First-principles data

Task: estimate the HISS result for magnesium acetylide (MgC<sub>2</sub>) (space group P4<sub>2</sub>/mnm).
Answer: theoretical HISS band gap 4.29 eV and theoretical HISS minimum direct gap minus fundamental gap 0.14 eV

Task: estimate the DFT (LDA) result for PtIrCo<sub>2</sub>Cr<sub>4</sub> (space group Pmmn).
Answer: ρ<sub>calc</sub> 12.95 g/cm3, E<sub>compound</sub> − E<sub>competing</sub> phases 30 meV atom⁻¹ and D(E<sub>F</sub>) 0.86 per eV per atom

Task: estimate the DFT (r2SCAN) result for Zn3OH2(OH)2 (space group Imm2).
Answer: bulk elastic modulus 43 GPa

Task: estimate the r2SCAN+rVV10 result for Th2GeC (space group R-3m).
Answer: magnetic moment 0.00 μB per atom

Q: What does DFT (r2SCAN) give for Be<sub>2</sub>Hf (space group P6/mmm)?
A: The magnetic moment is 0.00 μB per atom.

Q: What does DFT (PBEsol) give for Pt<sub>2</sub>RhMo<sub>3</sub> (space group Pmma)?
A: The ρ<sub>calc</sub> is 14.75 g/cm3, the E<sub>compound</sub> − E<sub>competing</sub> phases is -12 meV atom⁻¹ and the D(E<sub>F</sub>) is 0.52 per eV per atom.

Q: What does DFT (r2SCAN) give for the (0001) surface of bismuth monotelluride (BiTe) (space group R-3m)?
A: The surface energy per unit area is 0.04 J m-2.

Q: What does r2SCAN+rVV10 give for ordered CsMo<sub>3</sub>Se<sub>1.5</sub>S<sub>1.5</sub> (space group P-6)?
A: The ρ<sub>calc</sub> is 5.70 g/cm3, the E<sub>coh</sub> is 4.83 eV/atom and the D(E<sub>F</sub>) is 0.008 per eV per atom.

Task: estimate the DFT (r2SCAN) result for a H interstitial defect in Bi<sub>3</sub>Ba (space group Pm-3m) (remark: in a cell of 8 atoms).
Answer: H binding energy (one added atom) -0.68 eV and lattice volume expansion due to a single hydrogen interstitial 9.0 Å3

Task: estimate the DFT (r2SCAN) result for an Al<sub>4</sub>BaS<sub>7</sub>(111) slab (space group Pmn2<sub>1</sub>).
Answer: surface energy per unit area 0.57 J m-2

Task: estimate the r2SCAN+rVV10 result for Bi<sub>12</sub>Te<sub>17</sub> (space group C2/m).
Answer: ρ<sub>calc</sub> 6.19 g/cm3, E<sub>compound</sub> − E<sub>competing</sub> phases 72 meV atom⁻¹ and E<sub>coh</sub> 2.72 eV/atom

Task: estimate the DFT (r2SCAN) result for GaSc<sub>7</sub>N<sub>7</sub> (space group P4/nmm).
Answer: theoretical band gap 0.00 eV

Task: estimate the HSE06+D3 result for WS2 (space group R3m).
Answer: theoretical band gap 1.32 eV
In the lab, it shows an optical gap of 2.07 eV (3R).

Q: What does r2SCAN+U give for trirutile nickel tantalate?
A: The maximum atomic magnetic moment μ<sub>max</sub> is 1.71 μB, the saturation magnetisation μ_0M_s is 0.00 T and the FM stabilisation energy against the most favourable competing order is -4 meV per magnetic atom.
Measurements on NiTa2O6 (P42/mnm) find an ordered moment of 1.93 μB (tri-rutile, for Ni, 2 K, neutron powder diffraction).

Q: What does DFT (r2SCAN) give for YLiTe<sub>2</sub> (space group P-3m1)?
A: The theoretical band gap is 1.30 eV.

Q: What does r2SCAN, with faces that a learned potential relaxed and DFT didn't give for Hg<sub>2</sub>CrV<sub>6</sub> (space group I4/mmm)?
A: The E<sub>f</sub> (5 nm NP, from slabs relaxed by MLIP, not DFT) is 0.296 eV/atom.

Task: estimate the DFT (r2SCAN) result for orthorhombic dinickel silicide.
Answer: bulk elastic modulus 215 GPa
In the lab, it shows a bulk modulus of 147 GPa (Pbnm, third-order Birch-Murnaghan fit to 75 GPa, X-ray diffraction).

Task: estimate the DFT (r2SCAN) result for FePd (space group C2/m).
Answer: maximum atomic magnetic moment μ<sub>max</sub> 3.30 μB, magnitude of the spin polarisation of the Fermi-level density of states 60 % and FM stabilisation energy against the most favourable competing order 31 meV per magnetic atom
Experimentally, FePd (CuAu (L1_0) type, ordered, P4/mmm) has an ordered moment of 2.9 μB (for Fe, extrapolated to 0 K, neutron diffraction and magnetization).

Task: estimate the DFT (r2SCAN) result for Sn<sub>2</sub>Ta<sub>2</sub>Ti<sub>7</sub>C<sub>6</sub>As<sub>2</sub> (space group R-3m).
Answer: ρ<sub>calc</sub> 7.53 g/cm3, E<sub>compound</sub> − E<sub>competing</sub> phases 51 meV atom⁻¹, E<sub>coh</sub> 6.45 eV/atom and D(E<sub>F</sub>) 0.31 per eV per atom

Task: estimate the DFT (r2SCAN) result for the (111) surface of manganese tribromide (MnBr<sub>3</sub>) (space group Fddd) (remark: on (111), O next to Mn, H to Br).
Answer: energy barrier for dissociating gaseous H<sub>2</sub>O on the surface (r²SCAN) 0.86 eV, DFT-r2SCAN reaction barrier for H<sub>2</sub>O dissociation from the adsorbed molecular precursor 1.52 eV, energy of the H<sub>2</sub>O dissociation transition state with the r2SCAN functional 0.86 eV and final-state energy for H<sub>2</sub>O dissociation onto adjacent sites (r2SCAN) 0.62 eV

Task: estimate the r2SCAN+rVV10 result for interstitial H in Ba2In2Bi3 (space group C2/m).
Answer: net cell magnetic moment change ΔM for one added H atom 0.00 μB

Q: What does hybrid DFT (HSE06) give for AlAgSiO<sub>4</sub> (space group R3c)?
A: The cell volume per atom is 18.2 Å³/atom.

Q: What does r2SCAN+rVV10 give for Ca7Mg2Sb2Te6 (space group P-3m1)?
A: The ρ<sub>calc</sub> is 4.23 g/cm3, the E<sub>compound</sub> − E<sub>competing</sub> phases is 4 meV atom⁻¹ and the E<sub>coh</sub> is 3.95 eV/atom.

Q: What does the study of a defect (r2SCAN, along one configuration coordinate) give for N substituting for O in ordered Hf<sub>0.5</sub>Zr<sub>0.5</sub>O<sub>2</sub> (space group P2<sub>1</sub>)?
A: The defect electron-phonon coupling strength (Huang-Rhys S) is 19.6 and the room-temperature linewidth of the acceptor emission band is 0.64 eV.